Computed values

GGA-PBEsol run on niobium molybdenum nitride NbMoN2 (P-6m2) finished: lattice parameter a = 2.892 Å, lattice parameter c = 5.671 Å, density = 8.768 g/cc, ⟨d_NN⟩ = 2.182 Å, distance from niobium to the closest atom in its first coordination shell = 2.208 Å, longest Nb bond length in the first coordination shell = 2.208 Å
r²SCAN run on ZrTi4N5 (C2/m), -2% uniaxial strain along [010] finished: density of electronic states g(E) within roughly 0.2 eV on either side of the Fermi level = 0.388 states/eV per atom
r²SCAN run on lead chromium oxide PbCrO3 (Pm-3m) (remark: not the ground state) finished: lattice parameter a = 3.855 Å, density = 8.903 g/cc, ⟨d_NN⟩ = 2.087 Å [experiment: a = 4 Å (cubic perovskite, x-ray powder diffraction)]
r²SCAN run on ordered AlSe0.25S0.75 (P3m1) finished: harmonic mean of the directional hole effective masses = 0.584 m_e
GFN1-xTB (tight binding) run on B20 CoSi, +1% (001) biaxial strain finished: energy difference ΔE with respect to the unstrained lattice = 2.379 meV/atom, average in-plane stress (tensile positive) = 3.245 GPa
DFT-LDA run on barium titanium oxide BaTiO3 (Pm-3m) finished: atomic volume = 12 Å3/atom [experiment: volume 12.87 Å³/atom (diffraction)]
GGA-PBE run on indium yttrium telluride InYTe3 (Cc) finished: ΔE_f = -0.8 eV/atom
GGA-PBE run on tetragonal perovskite PbTiO3, +0.75% uniaxial deformation along [110] (remark: without LO-TO splitting) finished: highest optical phonon frequency at Γ = 748 cm-1 [experiment: unstrained PbTiO3 (tetragonal, P4mm): highest zone-centre phonon 794 cm⁻¹ (single crystal, A1(LO3) mode, Raman)]
r²SCAN run on rock-salt TiN (Fm-3m) finished: elastic stiffness c44 = 177.2 GPa, Poisson's ratio ν_H in the Hill approximation = 0.224, speed of sound (longitudinal, polycrystalline) = 10.20 km s⁻¹, S-wave velocity of the polycrystalline material = 6.079 km s⁻¹, θ_D from the mean sound velocity = 945.0 K [experiment: C44 163 GPa (cubic), Poisson's ratio 0.23 (298 K), longitudinal speed of sound 9.4 km/s (Brillouin scattering), transverse speed of sound 5.72 km/s (Brillouin scattering), Debye temperature 636 K (rock-salt (B1))]
HSEsol run on BiSnSbS4, sheet (remark: doubtful) finished: ionization potential (IP) = 6.2 eV
PBE0 run on calcium cadmium arsenide CaCd2As2 (P-3m1), +1.5% (0001) biaxial strain finished: calculated electronic band gap = 1.4 eV
LAK run on ordered Mg0.5Cd0.5CuO2 (P4mm), pressure: 7.5 GPa finished: density of electronic states g(E) within roughly 0.2 eV on either side of the Fermi level = 0.246 states/eV per atom